DFT results

Crystal  Symmetry  System  Method  Remark  Result  measured
NaAg2  P6/mmm, #191  indium incorporated on the silver sublattice (InAg), 1 in 18  PBEsol  -  substitutional energy -0.38 eV  -
TiTaCN  R3m, #160  -  SevenNet-0 (machine-learned potential)  -  average volume per atom 10.5 Å³ per atom  -
TaTe4 (tantalum tetratelluride)  -  (110) surface slab, about 9 Å thick, with S for the outermost Te  PBEsol  -  mean nearest-neighbour distance 2.625 Å; geometric thickness (center to center of the outermost atoms) 7.658 Å; nearest-neighbour separation between a substitutional atom and the host film 2.469 Å  -
rutile MgF2  P42/mnm  O substituting for F, under +1.5% of biaxial strain in the (001) plane, 1 in 16  PBE  -  theoretical largest gap near E_F 4.528 eV  undoped MgF2 (P42/mnm): band gap = 12.4 eV (reflectance)
Ta2AsP  -  (11-20) surface slab, about 10 Å thick, with Bi for the outermost As  vdW-DF-cx  doubtful: the gap is so narrow that the bands may be crossed or inverted  theoretical band gap 0.06 eV  -
B2PN  -  isolated sheet  GLLB-SC  -  theoretical band gap 2.95 eV  -
VSe2 (vanadium diselenide)  -  niobium incorporated on the vanadium sublattice (Nb_{V}) in a sheet, under +1.5% of biaxial strain in its plane, 25% Nb  PBEsol  not the ground state  WF 5.02 eV  -
WMoS2Te2  P3m1, #156  bismuth incorporated on the tungsten sublattice (BiW), 1 in 4  TPSS  doubtful: it includes the strain energy of another functional's geometry  substitutional energy 3.70 eV  -
BiSbSeTe2  P-1  neutral Sb vacancy, 30-atom cell  HSE06  doubtful  net μ_spin per cell 1 Bohr magnetons  -
Zn4Te3Se  P-43m, #215  -  PBEsol  -  m_h* (harmonic average over directions) 0.183 mₑ; shear modulus (VRH average) 25.03 GPa; VRH-averaged elastic modulus E 64.93 GPa; max. Γ phonon freq. (computed cell) 190.3 cm⁻¹; energy of mixing ΔE_mix (reference states: ZnTe and ZnSe, both in space group F-43m) 16.40 meV/atom  -
(110) TiVSi4 surface  F222, #22  6.1 Å film  PBE  -  N(E) within ~0.2 eV of E_F 0.871 states/eV per atom  -
CdHgSe2  P-4m2, #115  copper incorporated on the mercury sublattice (CuHg), under +0.5% of biaxial strain in the (001) plane, 1 in 8  PBE  -  theoretical gap between the highest occupied and lowest unoccupied levels 0.000 eV  -
W2Mo2S7Te  P3m1, #156  neutral molybdenum on the tungsten site (MoW) (next to 6 S), 36-atom cell, from the pure elements  LDA  doubtful: it includes the strain energy of another functional's geometry  formation energy -0.22 eV  -
MgCdZn6O8  Cm, #8  -  HSE06  -  theoretical largest gap near E_F 2.516 eV; theoretical gap between the highest occupied and lowest unoccupied levels 2.516 eV  -
(100) TiSi2-type titanium digermanide surface  -  3.7 Å film  WC  -  theoretical band gap 0.00 eV  bulk TiGe2 (Fddd): band gap = 0 eV (metallic, no gap)
(10-10) delafossite PdCoO2 surface  -  6.6 Å film  PW91  doubtful: it includes the strain energy of another functional's geometry  surface energy 1.94 J/m^2  -